Pb2FeTaO6 in P4/mmm by r2SCAN meta-GGA (remark: not the ground state) => optical reflectance for 589 nm light 22.76 %, optical constant n at 589 nm 2.824, imaginary part of the refractive index at 589 nm 0.045, optical constant n at 193 nm 2.064, imaginary part of the refractive index at 193 nm 1.933
C6H28N6S6Ge2 in P-1 by MACE-MPA-0 (machine-learned potential) => lowest zone-center optical phonon frequency (negative if imaginary) 31.59 cm-1
hcp Co, two-up, two-down spin sequence by DFT-LDA => density of states N(E) averaged over approximately EF ± 0.4 eV 1.869 states/eV per atom, highest spin magnetic moment among all atomic sites 0.999 μ_B, energy referenced to the solution from a parallel initial spin alignment 84.93 meV per Co atom; vs measured: Co (P63/mmc): ordered moment 1.71 μB (powder, for Co)
CaV2O4 in Fd-3m by SCAN => E_f -2.83 eV per atom
WCr2PtC in P4/mmm, under biaxial strain of +1% in the (001) plane by HSE06 hybrid DFT => net magnetization 0.05 μB/atom
Na2MgBr2Cl2 in I4/mmm by r2SCAN meta-GGA => electron effective mass m* 0.36 m_e
ordered Hf0.5Zr0.5Mn2 in F-43m, two-up, two-down spin sequence by WC => net magnetization 0.00 μB/atom
SbSnPS6 in R3 by MACE-MPA-0 (machine-learned potential) => C44 16.24 GPa, Poisson's ratio (Hill) 0.313, longitudinal sound velocity vl (polycrystalline) 4.101 km s⁻¹, transverse elastic wave velocity in the polycrystal 2.139 km s⁻¹, Debye characteristic temperature from elastic data 253.5 K